Simulation summary

ZrTaMo2S8 [Pmm2] by rev-vdW-DF2 => volume 19.2 Å³/atom
AsCl3 [R-3], at p = 8 GPa by LDA => volume 19.6 Å³/atom
In4BSb5 [R-3m] by r2SCAN => volume 25.7 Å³/atom
W2N3I3 [Pm] by rev-vdW-DF2 => volume 24.3 Å³/atom
KAu2PO4 [I-42m] by r2SCAN => volume 14.5 Å³/atom
pyrite-type PbO2 [Pa-3], +3% uniaxial strain parallel to [001] by TM => volume 13.2 Å³/atom; vs lab value: unstrained PbO2 (P42/mnm): volume = 13.88 Å³/atom (diffraction)
SnGe3Pb6 [Imm2] by r2SCAN => volume 35.1 Å³/atom
BaSrPb2Se4 [P2/m] by PBEsol => volume 30.6 Å³/atom
Zr3NiO [Cmcm], +1% uniaxial strain parallel to [100] by PBEsol => volume 15.7 Å³/atom
PtPd2Ge4 [R-3m] by r2SCAN+rVV10 => volume 17.3 Å³/atom
Sn4SeS3 [Pm] by r2SCAN+rVV10 => volume 24.9 Å³/atom
MoSe2 [C2/m], (100) plane strained biaxially by +0.75% by r2SCAN+rVV10 => volume 21.2 Å³/atom
CuZnHgBSe4 [I-4] by r2SCAN => volume 21.0 Å³/atom
TiCu2Al [P63/mmc], (0001) plane strained biaxially by -1.5% by r2SCAN => volume 13.6 Å³/atom; vs lab value: unstrained TiCu2Al (Fm-3m): volume = 13.66 Å³/atom (diffraction)
TaB3 [R-3m] by r2SCAN => volume 8.9 Å³/atom
Au3Ge [I4/mmm] by PBEsol => volume 17.2 Å³/atom
alpha-MnSO4, (001) plane strained biaxially by -2.4% by PET-OMat-S (machine-learned potential) => volume 12.3 Å³/atom; vs lab value: unstrained MnSO4 (Cmcm): volume = 12.09 Å³/atom (diffraction)
HfTaGe [P4/nmm] by PBEsol => volume 17.9 Å³/atom
monoclinic AlNbO4, +0.75% uniaxial strain parallel to [010] by PET-MAD-S 1.6+D3(BJ) (machine-learned potential) => volume 11.7 Å³/atom
Ti3S3Se2Te [P3m1] by rev-vdW-DF2 => volume 21.0 Å³/atom
Hf2SnS2Se4 [P3m1], at p = 1 GPa by HSE06+D3 => volume 23.9 Å³/atom
La2LuScO6 [P-6m2] by HSE06 => volume 19.3 Å³/atom
Sr2RhCdN [P4/mmm], +2% uniaxial strain along [001] by r2SCAN => volume 23.0 Å³/atom
Fe6AlGe [P-6m2], moments aligned ferromagnetically by PBEsol => volume 11.5 Å³/atom
PbSn2ZnTe4 [Pmm2] by WC => volume 29.7 Å³/atom
Sb2In2Se3Te3 [R3m] by r2SCAN+D3(BJ) => volume 29.0 Å³/atom
K2NiF4-type Ba2SnO4 by PBEsol => volume 16.2 Å³/atom; vs lab value: volume = 16.17 Å³/atom (diffraction)
C8H18N4O6 [P21/c] by r2SCAN+D3(BJ) => volume 8.1 Å³/atom; vs lab value: volume = 8.67 Å³/atom (100 K, diffraction)
Ir8Ag [I4/mmm] by SevenNet-0 (machine-learned potential) (remark: doubtful: it relaxed to a cell whose proportions differ from the given one's by over 8%) => volume 15.0 Å³/atom
MgAg2MoSe4 [I-4] by r2SCAN+D3(BJ) (remark: not the ground state) => volume 25.8 Å³/atom
SrCa3Cu4 [P3m1], +2% uniaxial strain parallel to [1-100] by PET-OMAD-S (machine-learned potential) => volume 27.0 Å³/atom
Zr4V5 [I4/mmm] by PBEsol => volume 16.9 Å³/atom